hexagonal Pd₆Ge₂Si (P6̄2m), (0001) biaxial strain, ε = +3.6% by DFT-PBE (remark: doubtful) -> energy relative to the unstrained cell 13.39 meV/atom
monoclinic Ti₆CN₅ (P2/m), +3% strain applied along the [010] axis by MACE-MPA-0 (machine-learned potential) -> energy relative to the unstrained cell 11.12 meV/atom, uniaxial stress, positive in tension 12.18 GPa
CuAu-ordered GaAlN2 (P-4m2), -1.5% biaxial strain in the (110) plane by DFT-PBE -> lowest optical phonon at the zone centre (negative if imaginary) 251.9 cm⁻¹, mean electronic relative permittivity 5.182; vs measured: Al0.5Ga0.5N (alloy, P63mc): electronic permittivity 4.4 (film, in the basal plane, infrared ellipsometry)
monoclinic ordered Hf₀.₂₅Zr₀.₂₅Ti₀.₅O₂ (Pm), +4.5% shear, axes [100] and [010] by DFT-PBE (remark: doubtful: the differences between the cells may be largely numerical noise or rounding) -> electron effective mass 1.70 electron masses
LiFe6SnGe3 (R3m), -1.6% biaxial strain in the (0001) plane by DFT-PBEsol -> volume 13 Å³ per atom
α-quartz BeF₂, (0001) biaxial strain, ε∥ = +1.5%, ε⊥ = 0 by HSE06@PBE -> calculated smallest direct gap 10.76 eV
orthorhombic ordered Hf₀.₇₅Zr₀.₂₅O₂ (Amm2), (010) biaxial strain, ε = -1.5% by rev-vdW-DF2 -> calculated band gap 4.4 eV
rhombohedral MgGeHf₂O₆ (R3) by DFT-HSE06 -> calculated smallest direct gap 4.083 eV
VS₂, nanosheet by DFT-r2SCAN -> work function 5.5 eV
orthorhombic Rb₂PbO₃ (Cmcm) by DFT-PBEsol -> volume 20 Å³ per atom; vs measured: Rb2PbO3 (Cmc21): volume 20.34 Å³/atom (diffraction)
tetragonal KCu₄Se₃ (P4/mmm), +1.2% strain applied along the [100] axis by MACE-MPA-0 (machine-learned potential) -> volume 21 Å³ per atom
monoclinic Sb₆SeTe₈ (Cm) by PBE+D3(BJ) -> volume 31 Å³ per atom
orthorhombic CsCu₂Br₃ (Cmcm), P = 2 GPa by DFT (LDA) -> calculated smallest direct gap 1.551 eV; vs measured: CsCu2Br3 (Cmcm) at ambient pressure: optical gap 3.89 eV (powder, photoluminescence excitation peak at room temperature)
trigonal ordered Sc₀.₂₅Ga₀.₂₅Al₀.₅N (P3m1) by DFT (LDA) (remark: doubtful: it includes the strain energy of another functional's geometry) -> formation energy -1.5 eV per atom
rhombohedral ordered Mg₀.₅Zn₀.₅O (R3̄m), (0001) biaxial strain, ε = +2.4% by HSE06@PBE -> calculated band gap 4.2 eV; vs measured: Mg0.5Zn0.5O (alloy, P63mc): band gap 4.5 eV (film)
rhombohedral BaSnPCl (R3m) by r2SCAN+rVV10 (remark: doubtful) -> electron effective mass 0.29 electron masses
cubic Ru₇Co (Im3̄m), same cell size and shape as Fe₇Co by DFT-PBE -> density of states within about 0.2 eV of the Fermi level 1.490 states/eV per atom, spin polarisation near the Fermi level -4.73 %, largest spin moment on one atom 1.094 μB
monoclinic B₂Al₄PAs₅ (Cm) by MACE-MPA-0 (machine-learned potential) -> elastic Debye temperature 368.8 K
trigonal Ge₂SbAlS₅ (P3m1) by PET-OMat-S (machine-learned potential) (remark: doubtful: it includes the strain energy of another functional's geometry) -> formation energy -0.4 eV per atom
baddeleyite (ZrO₂), P = 12 GPa by DFT-PBEsol -> volume 11 Å³ per atom; vs measured: ZrO2 (P21/c) at ambient pressure: volume 11.70 Å³/atom (diffraction)
beta-Ge₃N₄, (0001) biaxial strain, ε = +0.5% by HSE06@PBE -> calculated smallest direct gap 3.483 eV
monoclinic MoReTe₄ (Cm) by rev-vdW-DF2 -> mean distance from the Te site to its 3 nearest neighbours 2.747 Å
cubic BaSnO₃ (Pm3̄m) by TPSS (remark: doubtful: it includes the strain energy of another functional's geometry) -> formation energy -2.4 eV per atom
monoclinic Sn₄AsF₄Cl (Cm), (010) biaxial strain, ε = +2% by rev-vdW-DF2 -> longest distance from Sn to its first shell of neighbours 2.953 Å, strain normal to the (010) plane -1.037 %